First-principles data

Formula  Symmetry  Case  Method  Remark  Result  observed
rhombohedral Cu3In2KP2  R-3m  using the KNa2Cu3P2 cell parameters  DFT-r2SCAN  without LO-TO splitting  top optical phonon 332 cm-1  -
trigonal F6GaPbTl  P3  -  PET-MAD-S 1.6 (machine-learned potential)  -  volume 15.6 Å³/atom  -
TaNb2Si3C6  P3m1  on the lattice of TaTi2Si3C6  MN12-SX  -  theoretical band gap 0.00 eV  -
tetragonal BaPdZn3  I4mm  -  DFT-r2SCAN  doubtful: the differences between the cells may be largely numerical noise or rounding  resistivity times mean free path, ρλ (mean over directions) 12.61 10⁻¹⁶ Ω m²  -
hexagonal molybdenum phosphide  -  (0001) biaxial strain, ε = +1%  DFT-HSE06  -  density of states within about 0.2 eV of the Fermi level 0.306 states/eV per atom; mean Fermi velocity 7.515 10⁵ m/s; energy relative to the unstrained cell 3.974 meV/atom; mean in-plane stress, positive in tension 4.339 GPa  -
tetragonal NiO (nickel(II) oxide)  P4_2/mmc  -  r²SCAN+rVV10  -  density of states within about 0.4 eV of the Fermi level 0.379 states/eV per atom  -
rhombohedral Pd3PtSr2  R-3m  -  DFT-r2SCAN  -  density of states within about 0.2 eV of the Fermi level 0.451 states/eV per atom  -
tetragonal Ag2PtZn3  P4/mmm  -  DFT-PBEsol  -  lowest optical phonon at the zone centre (negative if imaginary) 57.82 cm⁻¹  -
tetragonal Al3P2Sb  I-4m2  using the Al3P2As cell parameters  DFT (LDA)  -  theoretical smallest direct gap 1.044 eV  -
orthorhombic KCaBr3 (potassium calcium bromide)  Cmcm  (001)-plane biaxial strain: -2.25%, cell clamped out of plane  DFT-PBEsol  -  energy relative to the unstrained cell 4.739 meV/atom; mean in-plane stress, positive in tension -1.144 GPa  -
tetragonal Au3V  I4/mmm  -  optPBE-vdW  not the ground state  lowest optical phonon at the zone centre (negative if imaginary) 81.61 cm⁻¹  -
triclinic Au2P2SSe3  P1  -  HISS  doubtful  theoretical band gap 0.43 eV  -
trigonal BaCa2P2  P-3m1  -1.5% [11-20] uniaxial strain  DFT-r2SCAN  -  lowest optical phonon at the zone centre (negative if imaginary) 81.07 cm⁻¹; mean electronic relative permittivity 6.083; long-wavelength refractive index (mean over directions) 2.466  -
tetragonal CuMg4Rh  P4/mmm  -  SevenNet-l3i5 (machine-learned potential)  -  lowest optical phonon at the zone centre (negative if imaginary) 64.96 cm⁻¹  -
orthorhombic Br3ClPdTl2  Amm2  -  PBEsol+DMFT  -  largest lasting moment of a d shell in the paramagnet 0.000 μB; largest instantaneous moment of a d shell 0.803 μB  -
orthorhombic Ba2PbO4 (barium orthoplumbate)  Pbam  -  r²SCAN-L  -  volume 18.0 Å³/atom  Ba2PbO4 (I4/mmm): volume = 17.44 Å³/atom (diffraction)